First-principles data

formula  symmetry  system  theory  volume [Å³ per atom]  expt.
La0.25Y0.75PtAl  Pnma, No. 62  substitutionally disordered alloy  r2SCAN  20.1  -
HfSiGe  Cmcm  random alloy  r2SCAN  17.0  -
TbMgNi  Cmcm  -  r2SCAN  21.1  -
BP0.762As0.238O4  I-4, No. 82  substitutionally disordered alloy  r2SCAN  10.7  -
Ni0.125Mg0.875MoO4  P2/c, No. 13  substitutionally disordered alloy  r2SCAN+U  10.8  -
Cs2Pt(NO3)5  P3221, No. 154  -  r2SCAN  16.0  -
Tl2SnIBrCl2  I4mm, No. 107  -  r2SCAN+rVV10  35.7  -
Cu2GeTe2.267Se0.733  Imm2, No. 44  substitutionally disordered alloy  r2SCAN+rVV10  25.1  -
Sr(ClO4)2·4H2O  P-1, No. 2  -  r2SCAN+rVV10  10.4  -
Nb0.5V1.5CAs  P63/mmc, No. 194  substitutionally disordered alloy  r2SCAN  12.5  -
FeGa2S4  P-3m1, No. 164  -  r2SCAN+rVV10  19.9  volume = 19.91 Å³/atom (diffraction)
Co2Mn0.5Ta0.5Al  Fm-3m  random alloy  r2SCAN  12.2  -
Hg0.486Cd0.514Te  F-43m, No. 216  substitutionally disordered alloy  r2SCAN+rVV10  34.7  -
SrZr0.625Sn0.375O3  Pnma, No. 62  substitutionally disordered alloy  r2SCAN  13.7  -
CdTe0.629Se0.371  F-43m, No. 216  substitutionally disordered alloy  r2SCAN+rVV10  32.1  -
Ba0.257Ca0.743F2  Fm-3m, No. 225  substitutionally disordered alloy  r2SCAN  15.0  -